Compound & Space group & System & Method & Remark & Top optical phonon [cm⁻¹] & observed \\
\hline
Li₃Sc₃Ag₃Al₂Ga & Imm2, #44 & ε_biax = +1% in the (001) plane & DFT (PBEsol) & without LO-TO splitting & 396 & - \\
SrCu2Ga & C2/m & - & DFT (r2SCAN) & without LO-TO splitting & 224 & - \\
Hf₂PdSi₂ & Immm, #71 & P = 1.5 GPa & HSEsol & without LO-TO splitting & 475 & - \\
Zr₃Ti₃Ge₂As & P6̄2m, #189 & biaxially strained by +2% in the (0001) plane, cell otherwise fixed & PET-MAD-S 1.6 (machine-learned potential) & without LO-TO splitting & 272 & - \\
Rh₄Ni & I4/m, #87 & - & SG4 & without LO-TO splitting & 240 & - \\
Y₂ScNa₃O₆ & C2/m, #12 & in the Y₂ScCu₃O₆ lattice & DFT (PBEsol) & without LO-TO splitting & 771 & - \\
beta-Al₂TiO₅ & Cmcm, #63 & under uniaxial strain of +1.2% in the [010] direction & DFT (r2SCAN) & without LO-TO splitting & 883 & - \\
Sn₂GeC₉ & P3m1, #156 & - & DFT (r2SCAN) & without LO-TO splitting & 1178 & - \\
InAlTe₃ & P2₁/m, #11 & shear strain of +2.4% between the [010] and [001] directions & HSE06+D3 & without LO-TO splitting & 401 & - \\
HgZn5S4Te2 & R3 & +3% shear strain between [11-20] and [0001] & DFT (r2SCAN) & without LO-TO splitting & 313 & - \\
AcGaF6 & R-3m & at 8 GPa & DFT (r2SCAN) & without LO-TO splitting & 629 & - \\
BaMn₂Sn₂ & I4/mmm, #139 & - & PET-OMat-S (machine-learned potential) & without LO-TO splitting & 195 & - \\
CdPb3Se3Te & R3m & - & GFN1-xTB (tight binding) & without LO-TO splitting & 186 & - \\
AlB2-type CaSi₂ & - & P = 2.5 GPa & DFT (PBEsol) & without LO-TO splitting & 446 & CaSi2 (layered Zintl phase, R-3m) at ambient pressure: highest zone-centre phonon 415 cm⁻¹ (powder, Raman spectroscopy) \\
InGa₂P₃ & P6₃mc, #186 & - & DFT (PBEsol) & without LO-TO splitting & 380 & - \\
ScIn₂GaN₄ & C2/m, #12 & - & DFT (r2SCAN) & without LO-TO splitting & 619 & - \\
L12 Pt₃Ag & Pm3̄m, #221 & under uniaxial strain of +2% in the [110] direction & DFT (PBEsol) & without LO-TO splitting & 206 & - \\
Cs2PbCl6 & P-3m1 & - & DFT (r2SCAN) & without LO-TO splitting & 267 & - \\
BeCdSeTe & Pmm2 & +1% biaxial strain in the (100) plane & optPBE-vdW & without LO-TO splitting & 438 & - \\
Ca₂OSe & I4̄2d, #122 & - & PET-OMat-S (machine-learned potential) & without LO-TO splitting & 408 & - \\
HfZr₂Co₃Zn₃In₃ & Imm2, #44 & ε_biax = +1% in the (001) plane & PET-MAD-S 1.6 (machine-learned potential) & without LO-TO splitting & 227 & - \\
LaSi2TaO8 & I-4 & - & DFT (r2SCAN) & without LO-TO splitting & 866 & - \\
InGaAl₄Sb₆ & P3m1, #156 & - & DFT (r2SCAN) & without LO-TO splitting & 328 & - \\
RbRaF₆ & Pm3̄, #200 & - & DFT (r2SCAN) & without LO-TO splitting & 315 & - \\
In₄SbPBi₂ & I4̄, #82 & ε_biax = +1% in the (001) plane & DFT (r2SCAN) & without LO-TO splitting & 284 & - \\
AgCuAl₂Te₄ & I4̄2m, #121 & - & PET-OMAD-S (machine-learned potential) & without LO-TO splitting & 333 & - \\
LaAgCdSb₂ & P3m1, #156 & shear strain of +3% between the [112̄0] and [11̄00] directions & SevenNet-0 (machine-learned potential) & without LO-TO splitting & 135 & - \\
Hf₂Ta₂CN₃ & P3m1, #156 & - & SevenNet-l3i5 (machine-learned potential) & without LO-TO splitting & 755 & - \\
MnGaGe & P4/nmm, #129 & uniaxial ε_[100] = -2.4%, ε⊥ = 0 & MACE-MPA-0 (machine-learned potential) & without LO-TO splitting & 222 & - \\
Sn₃Ge₄C & P3m1, #156 & - & DFT (PBEsol) & without LO-TO splitting & 560 & - \\
ScSbFe2O6 & R3 & on the lattice of ScSbNi2O6 & DFT (r2SCAN) & without LO-TO splitting & 689 & - \\
In3BP3As & R3m & - & SevenNet-0 (machine-learned potential) & without LO-TO splitting & 562 & - \\